Calculated properties

According to HSE06, Pb2ZrTiO6 in R3m (remark: doubtful: the step to a band edge, which was taken from another method's bands, may not hold here) has a calculated minimum direct band gap of 4.268 eV.

At the HSE06@PBE level, cristobalite-type BAsO4 (under biaxial strain of +1.5% in the (110) plane, other dimensions fixed) shows a calculated minimum direct band gap of 6.898 eV.

At the HSEsol level, CdAlGaS4 in I-4 (-3% equibiaxial strain in (110)) shows a calculated minimum direct band gap of 3.299 eV.

According to SCAN, GaAlAs2 in P3m1 has a calculated minimum direct band gap of 1.078 eV.

According to HSE06, Mo2SeTe3 in P3m1 (under biaxial strain of +1% in the (0001) plane, other dimensions fixed) has a calculated minimum direct band gap of 1.152 eV.

According to GLLB-SC, Pb2TiHfO6 in P4/mmm (at p = 2 GPa) has a calculated minimum direct band gap of 3.218 eV.

At the HSE06@PBE level, Ga4SeS3 in P3m1 (-1.2% uniaxial strain along [1-100]) shows a calculated minimum direct band gap of 2.265 eV.

At the GW (G0W0@PBEsol) level, Cs3Bi in Fm-3m (on the lattice of Cs3Sb) shows a calculated minimum direct band gap of 1.349 eV.

According to HSE06@PBE, Ge2SSe3 in C2 (+0.8% strain applied along the [001] axis) has a calculated minimum direct band gap of 2.718 eV.

At the GW (G0W0@PBE) level, BeZn3S4 in P3m1 shows a calculated minimum direct band gap of 3.936 eV.

Experimentally, unstrained ZnGa2Se4 (defect chalcopyrite, I-4) has a band gap of 2.2 eV (298 K, approximate). At the PBEsol level, defect chalcopyrite ZnGa2Se4 (+1% equibiaxial strain in (001)) shows a calculated minimum direct band gap of 1.444 eV.

Experimentally, SiO2 (P42/mnm) has an optical gap of 8.75 eV (single crystal, 290 K, optical absorption threshold). According to PBE, fluorite SiO2 has a calculated minimum direct band gap of 2.051 eV.

At the AM05 level, BeZnS2 in R3m (+3% biaxial strain in the (0001) plane) shows a calculated minimum direct band gap of 3.387 eV.

At the B3PW91 level, SiGe7 in P-43m (-1.5% equibiaxial strain in (001)) (remark: doubtful: the step to a band edge, which was taken from another method's bands, may not hold here) shows a calculated minimum direct band gap of 1.157 eV.

According to HSE06, NaHS in P21/m (shear strain of +3.6% between the [001] and [010] directions) has a calculated minimum direct band gap of 4.430 eV.

According to HSE06@PBE, InGaAl2O6 in R3 (-1.2% biaxial strain in the (10-10) plane) has a calculated minimum direct band gap of 5.224 eV.

Measurements on TiO2 (anatase, I41/amd) find a smallest direct gap of 3.98 eV (experiment quoted from earlier work). According to HSE06, baddeleyite TiO2 has a calculated minimum direct band gap of 3.785 eV.

According to GW (G0W0@PBE), HfSiO4 in F-43m has a calculated minimum direct band gap of 7.095 eV.

In experiments on BaSrTi2O6 (alloy, Pm-3m), the smallest direct gap is 3.96 eV (film, optical transmittance). At the r2SCAN level, BaSrTi2O6 in Amm2 (+2.4% biaxial strain in the (001) plane) shows a calculated minimum direct band gap of 2.730 eV.

In experiments on Ba2BiTaO6 (R-3), the band gap is 3.2 eV (film, 40 nm, optical absorption). According to RPBE, rhombohedral Ba2BiTaO6 has a calculated minimum direct band gap of 2.658 eV.

At the r2SCAN level, Pb3CdTe4 in Imma (under biaxial strain of -2.4% in the (100) plane, other dimensions fixed) shows a calculated minimum direct band gap of 0.939 eV.

At the HSE06 level, CuAlF4 in Cmmm shows a calculated minimum direct band gap of 2.932 eV.

At the revPBE level, InGaAl4N6 in Cm shows a calculated minimum direct band gap of 2.395 eV.

At the PBE0@PBE level, La2LuAlO6 in C2/m (-3.6% uniaxial deformation along [010], cell otherwise fixed) shows a calculated minimum direct band gap of 6.916 eV.

At the PBE0@PBE level, LiBeAs in P4/nmm (+2% strain applied along the [100] axis) shows a calculated minimum direct band gap of 2.451 eV.

At the PBEsol level, PbSi5N8 in F-43m shows a calculated minimum direct band gap of 2.381 eV.

At the GW (G0W0@PBE) level, Ge2OF2 in C2/m shows a calculated minimum direct band gap of 4.888 eV.

According to PBE, YGaAlN3 in P21 has a calculated minimum direct band gap of 2.592 eV.

At the PBEsol level, Zr3HfO8 in Pmm2 (-0.75% strain applied along the [100] axis) shows a calculated minimum direct band gap of 4.183 eV.

At the PBE level, CaCdMo2O8 in I-4 (+1% equibiaxial strain in (100)) shows a calculated minimum direct band gap of 2.722 eV.

According to PBE, an ultrathin sheet of Sn2SO (in-plane ε_xx = ε_yy = -2%) has a calculated minimum direct band gap of 1.487 eV.

As measured, unstrained BaTiO3 (tetragonal, P4mm) has a smallest direct gap of 3.05 eV (single crystal, 298 K, from k^2 extrapolation, optical absorption edge). At the HSEsol level, tetragonal BaTiO3 in P4mm (-1.2% strain applied along the [110] axis) shows a calculated minimum direct band gap of 3.639 eV.